compound  symmetry  case  method  remark  result  experiment
HfN3NbV  #107  with the lattice vectors of HfTiNbN3  DFT (r2SCAN)  -  D(E) averaged from about 0.2 eV below to about 0.2 eV above EF 0.538 states/eV per atom; polarization-averaged intraband plasma energy 6.121 eV; ħω_p,ab 7.471 eV; Drude plasma energy ħω_p along the c axis 0.877 eV; direction-averaged ρλ 7.636 10⁻¹⁶ Ω m²; ρλ perpendicular to the c-axis 5.126 10⁻¹⁶ Ω m²  -
zinc blende gallium arsenide  -  -  GW (G0W0@PBE)  -  calculated electronic band gap 1.0 eV  band gap = 1.43 eV (sphalerite, at Γ)
Al2AsSb  #115  biaxial ε∥ = +0.75%, (001) plane  PET-OMat-S (machine-learned potential)  -  strain energy per atom 0.833 meV/atom; average of the two in-plane principal stresses (tension taken as positive) 0.656 GPa  -
B3 aluminum arsenide  -  -  DFT (PBEsol)  -  V/N 23 Å³/atom  volume = 22.67 Å³/atom (diffraction)
rock salt barium selenide  -  under uniaxial strain of -0.5% in the [110] direction  DFT (PBEsol)  doubtful  effective mass of electrons 0.39 m₀  -
C2Hf2NZr  #156  -  PET-OMAD-S (machine-learned potential)  -  softest optical mode frequency at q = 0 (negative if unstable) 112.8 cm^-1  -
CuMo2Ru  #99  -  DFT (r2SCAN)  -  D(E) averaged from about 0.2 eV below to about 0.2 eV above EF 0.943 states/eV per atom; Fermi velocity averaged over the Fermi surface 2.677 10⁵ m/s  -
rock salt rubidium bromide  #225  -  DFT (PBEsol)  -  bulk elastic modulus 14 GPa  bulk modulus = 13 GPa (NaCl structure, 298 K, adiabatic)
F3IK4  #221  -  PET-OMAD-S (machine-learned potential)  -  GH 11.31 GPa; E_Hill 28.53 GPa; frequency of the highest optical mode at Γ in the computed cell 252.3 cm^-1; Poisson's ratio (Voigt–Reuss–Hill average) 0.261; longitudinal sound speed in the polycrystalline material 3.730 km s⁻¹; aggregate shear-wave velocity VS 2.120 km s⁻¹  -
tetragonal titanium hydride  -  -  DFT (r2SCAN)  -  electrical resistivity at 300 K 22 micro-ohm cm  TiH2 (Fm-3m): resistivity = 71 μΩ cm (polycrystal, 298 K, AC impedance at 10 Hz)
AlLaSi  #187  -  DFT (PBE)  -  Fermi velocity averaged over the Fermi surface 4.216 10⁵ m/s  -
MgSe2Zn  #156  -  rSCAN  -  V/N 24 Å³/atom  -